First-principles data

DFT (r2SCAN) gives MgLu2N (P63/mmc) a V/N of 20.1 Å^3/atom. SevenNet-0+D3(BJ) (machine-learned potential) predicts that Ga4PAsSb2 (Pmm2) (-1.5% uniaxial strain along [010]) has a V/N of 24.6 Å^3/atom. BEEF-vdW predicts that orthorhombic ZrSiC2 (No. 31) has a V/N of 11.8 Å^3/atom. r2SCAN+D3(BJ) gives SrMg4Sc (F-43m) a V/N of 26.3 Å^3/atom. AM05 gives orthorhombic MgZr3Cu2NiAl2 (No. 38) a V/N of 16.5 Å^3/atom. mBEEF predicts that hexagonal LiCuGa2O4 (No. 187) has a V/N of 10.9 Å^3/atom. vdW-DF gives tetragonal La2ScZn (No. 99) a V/N of 29.2 Å^3/atom. PET-OMAD-S (machine-learned potential) predicts that rhombohedral InGa6P7 (No. 160) (at a pressure of 6 GPa) has a V/N of 19.5 Å^3/atom. DFT-PBEsol gives monoclinic V6C5 (C2/m) a V/N of 9.5 Å^3/atom. Experimentally, V6C5 (P3112) has a volume of 9.79 Å³/atom (diffraction). r2SCAN+SOC predicts that trigonal GaAl3N2As2 (No. 156) has a V/N of 16.3 Å^3/atom. DFT (LDA) gives wurtzite MgTe a V/N of 32.5 Å^3/atom. Experimentally, it has a volume of 32.42 Å³/atom (diffraction). PET-OMAD-S (machine-learned potential) gives Pt2Mo-type MoNi2 (Immm) (-1.5% biaxial strain in the (001) plane) a V/N of 11.7 Å^3/atom. DFT-PBEsol gives hexagonal Ti3Co2In3 (No. 189) a V/N of 16.1 Å^3/atom. MACE-MPA-0 (machine-learned potential) predicts that orthorhombic LaTaSe4 (No. 36) has a V/N of 26.9 Å^3/atom. PET-OMat-S+D3(BJ) (machine-learned potential) gives orthorhombic Ba4Li3AgAs4 (No. 44) a V/N of 26.6 Å^3/atom. r2SCAN+D3(BJ) predicts that tetragonal MgCdAt4 (No. 88) has a V/N of 43.8 Å^3/atom.